Calculated properties

Q: What does DFT-PBEsol give for FeCoNi₂ (1 1 0) (Pmmm, #47) (4.0 Å film)?
A: The mean distance to the nearest neighbour is 2.373 Å, the distance between the film's outermost nuclei is 1.954 Å and the shortest distance between two atoms is 2.351 Å.

Task: estimate the DFT-PBEsol result for orthorhombic ZnGeN2 (Pna21).
Answer: volume 11 Å³ per atom
Measurements on it find a volume of 11.40 Å³/atom (diffraction).

Q: What does DFT-PBE give for TiGeSi (0 0 1) (C2/c, #15) (8.6 Å film) (remark: doubtful: it includes the strain energy of another functional's geometry)?
A: The surface energy is 1.6 J/m².

Q: What does optB88-vdW give for Bi₂Sb₂SeSTe₄ (Cm, #8)?
A: The mean electron effective mass is 0.18 electron masses.

Q: What does SevenNet-0+D3(BJ) (machine-learned potential) give for a freestanding sheet of In₂SeS (P3̄m1, #164) (2 layers)?
A: The cleavage energy is 0.3 J/m².

Q: What does r²SCAN+D3(BJ)-ATM give for the (11-20) surface of ScInN2 (P3m1) (8.9 Å film)?
A: The ionization potential is 4.7 eV.

Q: What does WC give for Ni₂GaAl (1 1 0) (Fm3̄m, #225) (6.1 Å film) (remark: doubtful: it includes the strain energy of another functional's geometry)?
A: The surface energy is 1.7 J/m².

Q: What does PET-OMat-S (machine-learned potential) give for neutral Arᵢ in Zn₄Se₂TeS (I4̄2m, #121) (32-atom cell, from the pure elements)?
A: The formation energy is 3.9 eV.

Task: estimate the PET-OMat-S+D3(BJ) (machine-learned potential) result for K2NiAs2 (Cmcm).
Answer: volume 25 Å³ per atom
Experimentally, K2NiAs2 (Cmcm) has a volume of 26.32 Å³/atom (diffraction).

Q: What does HSE06@PBE give for rock-salt GaN (0 0 1) (12.7 Å film)?
A: The calculated band gap is 1.2 eV.
When bulk GaN (hexagonal) is measured, the band gap is 3.4 eV (298 K, direct, approximate).

Q: What does WC give for S_C (next to 6 Zr) in Zr₃NbC₄ (R3̄m, #166) (1 in 16) (remark: doubtful: it includes the strain energy of another functional's geometry)?
A: The substitution energy is -1.2 eV.

Task: estimate the DFT (LDA) result for Al₄As₃P (P4̄3m, #215).
Answer: formation energy -0.5 eV per atom